Calculations on TaSbO4F2 [Ima2] with r2SCAN yield a volumetric mass density of 4.68 g/cc and a cohesion energy of 5.42 eV atom⁻¹. With PBE, we obtain for rhombohedral Nb₃Mo₃Rh₂ intermetallic [R32] a formation enthalpy of -0.16 eV atom⁻¹. With r2SCAN+rVV10, we obtain for cubic Cs₂AgRhCl₆ (cesium silver rhodium chloride) [Fm3̄m] a net magnetization of 0.00 μ_B/atom. Calculations on rhombohedral GdTa₂W₂C₅ (gadolinium tantalum tungsten carbide) [R3̄m] with r2SCAN yield a volumetric mass density of 13.60 g/cc, an E_hull (compound itself excluded from the hull) of 148 meV atom⁻¹, a cohesion energy of 7.69 eV atom⁻¹ and a DOS at the Fermi level of 0.28 per eV per atom. With LDA, we obtain for RbNa2ScF6 [R3c] a volumetric mass density of 3.49 g/cc. Calculations on monoclinic LaNi₃ZnAl intermetallic [P2/m] with r2SCAN yield a formation enthalpy of -0.41 eV atom⁻¹. With r2SCAN+U, we obtain for trigonal Cs₂TaVBr₆ (cesium tantalum vanadium bromide) [P3̄m1] a net magnetization of 0.00 μ_B/atom. Calculations on monoclinic Ag₅(HF₂)₂F₈ [C2/m] with r2SCAN yield a volumetric mass density of 5.23 g/cc, an E_hull (compound itself excluded from the hull) of 15 meV atom⁻¹ and a cohesion energy of 2.94 eV atom⁻¹. Calculations on hexagonal Th₄Pa₃Rh₃ intermetallic [P6₃mc] with r2SCAN yield a V/N of 25.8 Å³/atom. Calculations on tetragonal ordered Mg₀.₅Cd₀.₅N₆ [I4̄] with r2SCAN yield a formation enthalpy of 0.32 eV atom⁻¹. In experiments on Ag2BaSiS4 (I-42m), the smallest direct gap is 2.7 eV (powder, diffuse reflectance). With HSE06, we obtain for Ag2BaSiS4 [I-42m] a computed minimum vertical gap between the valence and conduction bands of 2.50 eV. Calculations on monoclinic Ag₂Ni₂TiO₅ (silver nickel titanium oxide) [Pm] with r2SCAN+U yield a V/N of 11.8 Å³/atom. Calculations on UHf3N4 [I4/mmm] with r2SCAN yield a V/N of 12.3 Å³/atom. With r2SCAN, we obtain for cubic Cs₂PbCl₆ (cesium lead chloride) [Fm3̄m] a r2SCAN-calculated ε_inf of 3.16. Calculations on rhombohedral ordered MgSe₀.₅S₀.₅ [R3̄m] with a learned potential, quasi-harmonic to first order, on a structure that the potential relaxed and DFT didn't yield a thermal expansion coefficient along the c axis at 300 K from a machine-learned potential of 16.0 ppm/°C. With r2SCAN, we obtain for tetragonal Rb₃RhO₄ (rubidium rhodium oxide) [I4/mmm] (remark: the magnetic order is undecided) a largest site-resolved magnetic moment of 0.76 μ_B, a J_s of 0.00 T and an energy by which FM order is favored over the best competing order of -1 meV per magnetic atom. Calculations on tetragonal LaCoSi (lanthanum cobalt silicide) [I4₁md] (no spin) with r2SCAN yield a formation enthalpy of -0.48 eV atom⁻¹. Calculations on tetragonal ordered Hf₀.₅Ti₀.₅Ni₃ [P4/mmm] with r2SCAN yield a net magnetization of 0.00 μ_B/atom. Calculations on hexagonal LiEuP (lithium europium phosphide) [P6₃/mmc] with r2SCAN+rVV10 yield a net magnetization of 2.33 μ_B/atom. With PBE, we obtain for Ca7YIr2 [Cm] a V/N of 33.4 Å³/atom. When Lu2O3 (I213) is measured, the volume is 14.02 Å³/atom (diffraction). Calculations on rhombohedral Lu₂O₃ (lutetium oxide) [R3̄c] with r2SCANh yield a V/N of 13.6 Å³/atom. Measurements on YMnO3 (hexagonal, P63cm) find a density of 5.14 g/cm³ (single crystal). Calculations on monoclinic YMnO₃ (yttrium manganese oxide) [P2₁/m] with r2SCAN+U+rVV10 yield a volumetric mass density of 5.74 g/cc and an E_hull (compound itself excluded from the hull) of 46 meV atom⁻¹. With r2SCAN, we obtain for orthorhombic La₂NiMnO₆ (lanthanum nickel manganese oxide) [Pmma] a volumetric mass density of 7.00 g/cc, an E_hull (compound itself excluded from the hull) of 28 meV atom⁻¹ and a cohesion energy of 6.09 eV atom⁻¹. With PBE, we obtain for orthorhombic KLuHf₂O₆ (potassium lutetium hafnium oxide) [Pmn2₁] a V/N of 13.2 Å³/atom. In the lab, MgMn2O4 (I41/amd) shows a volume of 10.88 Å³/atom (diffraction). Calculations on MgMn2O4 [I41/amd] with r2SCAN yield a V/N of 10.8 Å³/atom. In experiments on BaSO4 (Pnma), the volume is 14.46 Å³/atom (diffraction). With PBE, we obtain for orthorhombic BaSO₄ [Cmcm] a V/N of 17.5 Å³/atom. Calculations on hexagonal KGe₃NbO₉ [P6̄c2] (compare: mixture) with PBEsol yield a PBEsol equilibrium volume of 15.49 Å³/atom and a PBEsol formation energy of -2.019 eV atom⁻¹. With r2SCAN+rVV10, we obtain for rhombohedral Ta₂AsTe [R3̄m] a V/N of 20.8 Å³/atom. Calculations on trigonal KBePO₄ [P31c] with r2SCAN yield a volumetric mass density of 2.76 g/cc, an E_hull (compound itself excluded from the hull) of 11 meV atom⁻¹ and a cohesion energy of 5.46 eV atom⁻¹. Calculations on orthorhombic AgYSn₂Se₄ (silver yttrium tin selenide) [Cmmm] (element: Ag) with PET-MAD, harmonic (on a structure that the potential relaxed and DFT didn't) yield a lowest Γ-point optical phonon frequency from a machine-learned potential (negative if imaginary) of -18 1/cm, an ω_max(Γ) (MLIP, no LO-TO splitting) of 172 1/cm, a minimum phonon frequency over cell-doubling q-points with a machine-learned interatomic potential (negative values denote imaginary frequencies) of -16 1/cm, a MLIP minimum phonon frequency ω_min (negative if imaginary, otherwise 0) of -18 1/cm and a maximum phonon frequency (machine-learning potential) of 202 1/cm. Calculations on trigonal BaPb₂F₆ (barium lead fluoride) [P3̄m1] with PBE yield a volumetric mass density of 5.81 g/cc, an E_hull (compound itself excluded from the hull) of 137 meV atom⁻¹ and a cohesion energy of 4.38 eV atom⁻¹. With r2SCAN, we obtain for cubic Rb₃GdO₃ (rubidium gadolinium oxide) [P2₁3] a V/N of 21.7 Å³/atom.